Calculated properties

The (010) facet of RbGeF2Cl (space group P2_1/m) (9.0 Å thin film) was studied in DFT-PBEsol, where its E_vac − E_VBM equals 5.64 eV.
Within DFT (LDA), a (11-20) film of BaRhCu2 (about 8 Å thick (on the ordered crystal's own axes), with Ni for the outermost Cu) is found to have a N(E) within ~0.2 eV of E_F of 1.227 states/eV per atom, a near-E_F spin polarization of -11.48 % and a largest atomic spin magnetic moment of 0.110 μ_B.
Within HSE06+D3(BJ), LaLu3O4Bi4S8 (space group I4mm) (remark: doubtful: it includes the strain energy of another functional's geometry) is found to have a LuOBiS2–LaOBiS2 mixing energy (P4/nmm endmembers as reference) of 7.717 meV atom⁻¹.
Within r2SCAN+D3(BJ)-ATM+SOC, hexagonal LuH3 is found to have an E_form of -0.72 eV per atom.
Within DFT-r2SCAN, W-site Ga (Ga_W) (site 1 of 2) in monoclinic WO3 (space group P2_1/c) (1 out of 8) is found to have a net spin magnetic moment per cell of 3 μ_B and a largest atomic spin magnetic moment of 0.665 μ_B.
Within rVV10, an ultrathin sheet of PtNb2Se6 (space group C2/m) (thickness of 2 layers) is found to have an energy of cleavage of 0.48 J/m2.
Within DFT-HSE06, CdZn5SSe5 (space group Cm) is found to have a calculated largest gap near E_F of 2.234 eV and a calculated ε(lowest unoccupied) − ε(highest occupied) of 2.234 eV.
When YAuSi (P63mc) is measured, the volume is 20.03 Å³/atom (diffraction). Within DFT-HSE06, YAuSi (space group Cmc21) is found to have a V/N of 20.4 Å3/atom.